Calculated properties

SevenNet-l3i5 (machine-learned potential) predicts that Ba2TiTaO6 [P4/mmm] has a bulk modulus of 153 GPa.
r2SCAN+rVV10 predicts that 1T-titanium ditelluride [P-3m1] (biaxially strained by -2.4% in the (0001) plane, cell otherwise fixed) has a density of states within about 0.2 eV of the Fermi level of 0.429 states/eV per atom, a mean Fermi velocity of 4.458 10⁵ m/s, an energy relative to the unstrained cell of 11.03 meV/atom and a mean in-plane stress, positive in tension of -2.795 GPa.
DFT (PBEsol) gives ZrO2 [Pca21] (+1% biaxial strain in the (001) plane, other dimensions held) a mean distance to the nearest neighbour of 2.073 Å, a shortest distance from O to its first shell of neighbours of 2.045 Å and a longest distance from O to its first shell of neighbours of 2.283 Å.
HSE06 hybrid DFT gives InY3Al2N6 [P3m1] a calculated band gap of 2.20 eV.
rev-vdW-DF2 gives W3MoTe8 [Pmm2] (-1.5% equibiaxial strain in (010)) a hole mass (harmonic mean over directions) of 0.543 m_e, an energy relative to the unstrained cell of 5.739 meV/atom and a mean in-plane stress, positive in tension of -2.423 GPa.
PBE+D3(BJ) gives SnSeTe [Pm] (lattice fixed to that of MoSeTe) a mean distance to the nearest neighbour of 2.749 Å and a mean distance from the Sn site to its 8 nearest neighbours of 2.976 Å.
Tersoff (force field) predicts that SiGe [P-3m1] (+3% equibiaxial strain in (0001)) has an energy relative to the unstrained cell of 22.75 meV/atom and a mean in-plane stress, positive in tension of 5.447 GPa.
HSE06@PBE gives Rb3Ta2NbO9 [P-3m1] a calculated smallest direct gap of 3.821 eV.
DFT (PBE) predicts that palladium(II) selenide (PdSe) [P6_3mc] has a volume of 22.7 Å³/atom. When PdSe (P42/mbc) is measured, the volume is 19.50 Å³/atom (153 K, diffraction).
DFT (PBE) predicts that Ti2Nb3N5 [R-3m] has a density of states within about 0.2 eV of the Fermi level of 0.456 states/eV per atom.
DFT (PBEsol) predicts that Mo5RuAl2 [P-4m2] (+1.6% biaxial strain in the (110) plane, other dimensions held) (remark: doubtful) has a density of states within about 0.2 eV of the Fermi level of 0.613 states/eV per atom.
r2SCAN meta-GGA gives silicon carbide (SiC) [P3m1] an energy of formation of -0.36 eV/atom. Experimentally, SiC (β, cubic, F-43m) has a formation enthalpy of -65.3 kJ/mol, or -0.338 eV/atom (298 K).